With r²SCAN+rVV10, we obtain for trigonal In19As14Te7 [P31m, No. 157] a volume of 30.6 Å³/atom.
Calculations on hexagonal molybdenum aluminum boride MoAlB4 [P6/mmm, No. 191] with r2SCAN yield a volume of 8.6 Å³/atom.
Calculations on As2Te3 [P21/c] with r²SCAN+rVV10 yield a volume of 30.9 Å³/atom. Experimentally, As2Te3 (C2/m) has a volume of 28.35 Å³/atom (300 K, diffraction).
Calculations on trigonal calcium vanadium oxide Ca5V3O13 [P-3, No. 147] with r²SCAN+U yield a volume of 13.6 Å³/atom.
With r²SCAN+U, we obtain for triclinic Mg4CoV3P16O48 [P1, No. 1] a volume of 12.0 Å³/atom.
Calculations on tetragonal Zn3GeAs2S2 [P-4m2, No. 115] with r2SCAN yield a volume of 21.0 Å³/atom.
With rev-vdW-DF2, we obtain for monoclinic BaH2S4 [P21, No. 4] a volume of 20.3 Å³/atom.
With r2SCAN, we obtain for Ba4Sr4CaCd3Mo4O24 [P-1] a volume of 14.1 Å³/atom.
With r²SCAN+D4, we obtain for orthorhombic NiTeSe [Pmn21, No. 31] a volume of 20.7 Å³/atom.
With r²SCAN+rVV10, we obtain for orthorhombic barium strontium arsenide Ba2SrAs4 [Fdd2, No. 43] a volume of 31.4 Å³/atom.
With r²SCAN+rVV10, we obtain for Er10ZrCoNi7Bi11 [P1] a volume of 23.1 Å³/atom.
Calculations on CrMnSi2 [P21] with BEEF-vdW yield a volume of 12.0 Å³/atom.
With r2SCAN, we obtain for orthorhombic PdIn3 intermetallic [Pnma, No. 62] a volume of 21.6 Å³/atom.
Calculations on orthorhombic thallium vanadium oxide TlVO3 [Pbcm, No. 57] with r²SCAN+rVV10 yield a volume of 16.1 Å³/atom.
Calculations on Fe3Ni5Al [Cmmm] with r2SCAN yield a volume of 11.2 Å³/atom.
With r2SCAN, we obtain for orthorhombic GaAl intermetallic [Cmcm, No. 63] a volume of 16.7 Å³/atom.
Calculations on Sr3C14O3 [P21] with r²SCAN+rVV10 yield a volume of 11.4 Å³/atom.
Calculations on orthorhombic WNiBe intermetallic [Ama2, No. 40] with r2SCAN yield a volume of 11.1 Å³/atom.
Calculations on Sc3Hf4Co4Cu3Sn3Sb4 [Imm2] with r2SCAN yield a volume of 18.9 Å³/atom.
Calculations on tetragonal barium zirconium titanium oxide Ba4Zr3TiO12 [P4/mmm, No. 123] with r2SCAN yield a volume of 14.4 Å³/atom.
Calculations on NaHoGe2Te4 [R-3m] with r²SCAN+rVV10 yield a volume of 29.2 Å³/atom.
Calculations on GaVF5 [C2/c] with r²SCAN+U yield a volume of 12.3 Å³/atom.
Calculations on tetragonal radium magnesium chloride RaMgCl4 [I41/a, No. 88] with r²SCAN+rVV10 yield a volume of 29.7 Å³/atom.
With r²SCAN+rVV10, we obtain for La12CoNi9Ir2Al12 [Pm] a volume of 20.9 Å³/atom.
With r2SCAN, we obtain for cubic indium tin oxide In2SnO4 [Fd-3m, No. 227] a volume of 14.8 Å³/atom.
Calculations on BaRuO3 [Pn-3] with r2SCAN yield a volume of 14.0 Å³/atom. Experiment gives BaRuO3 (R-3m) a volume of 13.78 Å³/atom (diffraction).
Calculations on tetragonal Cs2AuTl2In4 intermetallic [I4/mmm, No. 139] with r²SCAN+rVV10 yield a volume of 32.6 Å³/atom.
Calculations on Lu5Pd2Cu [I4/mcm] with r2SCAN yield a volume of 22.9 Å³/atom.
Calculations on trigonal GeTe2 [P3m1, No. 156] with r²SCAN+D4 yield a volume of 29.7 Å³/atom.
Calculations on tetragonal ZnAs2O4 [P42/mbc, No. 135] with r2SCAN yield a volume of 14.3 Å³/atom. When ZnAs2O4 (P21/c) is measured, the volume is 14.33 Å³/atom (diffraction).
Calculations on tetragonal ZrNb3SiS4 [I4/mcm, No. 140] (no spin) with r2SCAN yield a volume of 31.7 Å³/atom.
Calculations on monoclinic CuMg22InMo8N32 [Cm, No. 8] with r²SCANh yield a volume of 12.8 Å³/atom.